Calculated properties

Compound & Symmetry & System & experiment & Functional & Remark & Result \\
\hline
Na$_{5}$I$_{3}$Br$_{2}$ & Immm & - & - & r2SCAN+rVV10 & - & atomic volume 29.9 A^3/atom \\
Zr$_{2}$CCl$_{2}$ & P$\bar{3}$m1 & - & - & r2SCAN meta-GGA & - & net magnetization 0.00 μB/atom \\
Be$_{4}$ThLaSi$_{4}$ & P4/mmm & - & - & r2SCAN meta-GGA & - & atomic volume 15.9 A^3/atom \\
Ag3Sb2Br9 & P3 & - & - & r2SCAN meta-GGA & - & ρ 4.57 g/cm^3; energy above the convex hull of competing phases 30 meV per atom; cohesive energy (E$_{coh}$) 2.39 eV/atom \\
Zn$_{2}$SrF$_{6}$ & P$\bar{3}$1m & temperature: 300 & - & Boltzmann equation in PET-MAD (on a structure that the potential relaxed and DFT didn't) & - & mean phonon thermal conductivity κ$_{ph}$ at 300 K from the Peierls-Boltzmann equation with a learned interatomic potential 3.00 W/(m K); largest eigenvalue of the κ$_{l}$ tensor at 300 K (MLIP + BTE) 3.30 W/(m K); lowest principal lattice thermal conductivity (LTC) at 300 K from a phonon BTE calculation with a machine learning potential (MLP) 2.60 W/(m K); ratio of maximum to minimum directional lattice thermal conductivity at 300 K from the Boltzmann transport equation with a machine learning interatomic potential 1.26; direction-averaged LTC in the isotopically pure limit at 300 K (MLP-based phonon BTE) 3.10 W/(m K); average fractional linewidth Γ/ω at T = 300 K from the phonon BTE with an ML potential 4.3 % \\
TaTe$_{4}$I & P$\bar{1}$ & - & - & r2SCAN+D4, averaged at 300 K & - & average hole effective mass 0.71 mₑ \\
Al$_{2}$Be$_{7}$S$_{10}$ & C2 & - & - & r2SCAN meta-GGA & - & atomic volume 16.1 A^3/atom \\
cristobalite-type BPO$_{4}$ & I$\bar{4}$ & - & - & HSE06 hybrid DFT & - & calculated minimum direct band gap 9.91 eV \\
Mg2Al2Se5 & P-3m1 & - & - & r2SCAN+rVV10 & without LO-TO splitting & highest-frequency Γ mode without LO–TO splitting 480 1/cm \\
NiF$_{2}$ & R$\bar{3}$m & - & - & r2SCAN+U & the magnetic order is undecided & net magnetization 0.67 μB/atom \\
BiPdK$_{2}$ & Cmcm & - & - & r2SCAN+rVV10 & - & ρ 5.05 g/cm^3; energy above the convex hull of competing phases 104 meV per atom; cohesive energy (E$_{coh}$) 2.53 eV/atom; DOS at the Fermi level 0.65 per eV per atom \\
NiLa & Cmcm & element: Ni & - & r2SCAN meta-GGA & - & average screening-induced shift of the nickel 2p3/2 level -0.11 eV \\
NaGe$_{3}$P$_{3}$ & Pmc2$_{1}$ & - & band gap = 2.06 eV (powder, diffuse reflectance) & an optimally tuned hybrid with spin-orbit coupling & - & calculated bandgap energy 1.92 eV \\
KAuCl3 & I4/m & - & - & r2SCAN+rVV10 & - & net magnetization 0.00 μB/atom \\
AuOBr & P21/c & - & - & r2SCAN+rVV10 & - & atomic volume 20.2 A^3/atom \\
ZnCuBa$_{3}$Sb$_{3}$ & R3 & - & - & r2SCAN meta-GGA & - & calculated bandgap energy 0.40 eV \\
Ca3SnS4 & Pm-3m & - & - & r2SCAN+rVV10 & - & net magnetization 0.00 μB/atom \\
LiMoS2 & P-1 & - & - & r2SCAN meta-GGA & - & high-frequency dielectric constant 11.68 \\
Al$_{2}$CaO$_{4}$ & P2$_{1}$/m & - & Al2CaO4 (P21/c): formation enthalpy = -2327 kJ/mol (298 K) & HSE06 hybrid DFT & - & enthalpy of formation -3.16 eV/atom \\
ZnBaF$_{4}$ & Cmc2$_{1}$ & - & - & r2SCAN meta-GGA & - & ρ 5.21 g/cm^3; energy above the convex hull of competing phases 2 meV per atom; cohesive energy (E$_{coh}$) 4.58 eV/atom \\
Au$_{2}$NaK$_{3}$As$_{2}$ & C2/m & - & - & HSE06 hybrid DFT & - & calculated minimum direct band gap 1.34 eV \\
Cd$_{2}$Ba & Imma & - & - & r2SCAN+rVV10 & - & solar absorptance of a flat surface 38 %; plasmonic FOM (−Re ε/Im ε) at 800 nm 0.25 \\
NaCdAs & Pca21 & - & - & r2SCAN meta-GGA & - & electron DOS mass 0.11 mₑ; minimum directional electron effective mass 0.09 mₑ; heaviest principal electron mass 0.14 mₑ; interband spacing to the next-higher band at the electron band edge 0.55 eV; DOS effective mass m$_{d}$* for holes 0.74 mₑ; minimum eigenvalue of the hole effective-mass tensor 0.30 mₑ \\
AlCsF$_{4}$ & P$\bar{6}$2m & - & volume = 16.12 Å³/atom (diffraction) & r2SCAN meta-GGA & - & atomic volume 16.0 A^3/atom \\
In$_{2}$Pd$_{3}$Sr & P6mm & - & - & r2SCAN meta-GGA & - & resistivity ρ at 300 K 9.2 μΩ cm \\
alpha-KTe & - & - & - & r2SCAN meta-GGA & - & net magnetization 0.00 μB/atom \\
MoP & P$\bar{6}$m2 & - & - & r2SCAN meta-GGA & - & phonon-limited resistivity at 300 K along the most conductive direction (r2SCAN) 9.09 μΩ cm; r2SCAN electrical resistivity anisotropy ratio (max/min) 1.38; Ziman resistivity ρ$_{e}$-ph at T = 77 K (r²SCAN) 0.96 μΩ cm; r2SCAN relative temperature coefficient of the electron-phonon resistivity, d(ln ρ)/dT, at 300 K 0.41 % per K; Drude mean free time of electrons at 300 K from the r2SCAN functional 14.5 fs; r2SCAN plasma frequency 5.51 eV \\
BeLi$_{2}$H$_{4}$ & Pmn2$_{1}$ & - & - & r2SCAN meta-GGA & without LO-TO splitting & highest-frequency Γ mode without LO–TO splitting 1737 1/cm \\
Be$_{2}$MgCl$_{6}$ & C2 & - & - & r2SCAN+rVV10 & - & wavenumber of the softest optical phonon 57 1/cm; max. Gamma-point phonon frequency (incl. LO/TO splitting) 631 1/cm; total hyperbolic bandwidth 228 1/cm; lowest polar phonon frequency 276 1/cm \\
Pb$_{5}$Ba$_{3}$S$_{8}$ & R$\bar{3}$m & - & - & r2SCAN+rVV10 & - & calculated minimum direct band gap 1.60 eV \\
PbLiNa$_{3}$ & R3m & - & - & r2SCAN+rVV10 & - & net magnetization 0.00 μB/atom \\
GaYS$_{2}$ & R$\bar{3}$m & - & - & r2SCAN+rVV10 & - & atomic volume 23.6 A^3/atom \\